Simulation summary

We ran MACE-MPA-0 (machine-learned potential) on AlPt2Si (P21/m) and found that its bulk modulus is 166 GPa.
We ran r²SCAN+D3(BJ) on Bi6Sn3Ce2La (C2/m) and found that its density of states within about 0.4 eV of the Fermi level is 1.348 states/eV per atom.
We ran PBEsol on ordered Be2MgSe0.5Te2.5 (Cm) (at 2 GPa) and found that its theoretical smallest direct gap is 1.942 eV.
When ordered Mo0.25W0.75S2 (Imm2) (-1% uniaxial strain along [100]) is calculated with r²SCAN+D3(BJ), the volume is 17.8 Å³/atom.
We ran MN12-SX on BiTe2Cl4 (P-1) and found that its theoretical band gap is 1.79 eV.
When Ir2YGeP (I4mm) is calculated with HISS, the density of states within about 0.2 eV of the Fermi level is 0.244 states/eV per atom.
When CuMn4Hf5 (P4/mmm) (-1.2% uniaxial strain along [110]) is calculated with PBEsol+DMFT, the largest lasting moment of a d shell in the paramagnet is 0.780 μB, the largest instantaneous moment of a d shell is 2.036 μB and the mass enhancement of the quasiparticles is 1.461.
We ran r²SCAN on BiLa4Mg4P3O2 (Amm2) and found that its elastic Debye temperature is 367.3 K.
When C10Br8N2 (P21/c) (at 2 GPa) is calculated with r²SCAN+D3(BJ), the longest distance from N to its first shell of neighbours is 1.174 Å and the change in volume is -12.07 %.
We ran HSEsol on Cu2Ge3 (P63/mmc) (on the lattice of Au2Ge3) and found that its density of states within about 0.2 eV of the Fermi level is 0.398 states/eV per atom.
When beta-MgMoO4 (C2/m) is calculated with r²SCAN (remark: doubtful), the hole mass (harmonic mean over directions) is 2.362 m_e.
When Al5Ag3PtIr (P4mm) is calculated with MACE-MPA-0 (machine-learned potential) (remark: without LO-TO splitting), the highest zone-center phonon is 329 cm-1.
We ran r²SCAN on CrPt2Cd (P4/mmm) and found that its transverse speed of sound in a polycrystal is 2.135 km/s and its elastic Debye temperature is 284.6 K.
When Mo3TaSe4Te4 (Pm) is calculated with rMS-RPBEl, the theoretical band gap is 0.00 eV.
We ran PBEsol on AuNi2Hf2 (P4/mbm) and found that its density of states within about 0.2 eV of the Fermi level is 0.545 states/eV per atom.
We ran HSE12s on Cd2Pt3Fe (P4/mmm) and found that its theoretical band gap is 0.00 eV.
We ran SevenNet-l3i5 (machine-learned potential) on Lu2MgSiSe6 (R-3) and found that its volume is 24.3 Å³/atom.
When Ru3Ni3Ge2Si2 (Cm) (+1% biaxial strain in the (010) plane) is calculated with r²SCAN, the density of states within about 0.2 eV of the Fermi level is 0.671 states/eV per atom, the energy relative to the unstrained cell is 1.838 meV/atom and the mean in-plane stress, positive in tension is 2.117 GPa.
When WTa2Al8 (C2/m) is calculated with PBEsol, the density of states within about 0.4 eV of the Fermi level is 0.396 states/eV per atom.
When NaLi2CrF6 (R-3) is calculated with HSE06 (remark: doubtful: it includes the strain energy of another functional's geometry), the formation energy is -3.05 eV/atom.
When Co2Fe3 (I4/mmm) is calculated with PBEsol, the volume is 10.9 Å³/atom.
We ran RPA@r²SCAN on LaSb (P63/mmc) and found that its energy relative to the Pm-3m structure is -47.33 meV/atom.
When Y3Co4As4 (Immm) is calculated with PBEsol (remark: without LO-TO splitting), the highest zone-center phonon is 357 cm-1.
We ran HSE06 on RbGeCl3 (Pmn21) and found that its density is 2.807 g/cm³, its mean distance to the nearest neighbour is 2.681 Å, its lattice constant a is 4.047 Å, its lattice constant c is 7.963 Å and its shortest distance from Rb to another atom is 3.302 Å.
We ran HSE06 on CuSrSeF (P4/nmm) (+0.75% biaxial strain in the (001) plane) and found that its theoretical smallest direct gap is 2.482 eV and its median energy of the optical transitions is 7.047 eV. As measured, CuSrSeF (P4/nmm) has a band gap of 2.8 eV (film, UV-vis-NIR optical transmission).
When MoTi4 (I4/m) (+1% uniaxial strain along [100]) is calculated with EAM (force field), the energy relative to the unstrained cell is 0.439 meV/atom and the uniaxial stress, positive in tension is 0.803 GPa.
When MoTaCN (P3m1) (+1% biaxial strain in the (0001) plane, other dimensions held) is calculated with PBEsol, the theoretical band gap is 0.00 eV.
When Al4In3LiCa2 (P-4m2) is calculated with mBEEF, the theoretical band gap is 0.00 eV.
When PbMgS2 (P3m1) (at 4 GPa) is calculated with HSE06@PBE, the theoretical smallest direct gap is 1.934 eV.
When In2AgNi2Pd3 (R3m) is calculated with SevenNet-0 (machine-learned potential), the volume is 16.1 Å³/atom.
When Ta3Ag (Pm-3n) is calculated with r²SCAN, the bulk modulus is 196 GPa.
We ran r²SCAN+rVV10 on C4H5BrClN3 (P-1) (at 0.5 GPa) (remark: doubtful) and found that its hole mass (harmonic mean over directions) is 1.462 m_e.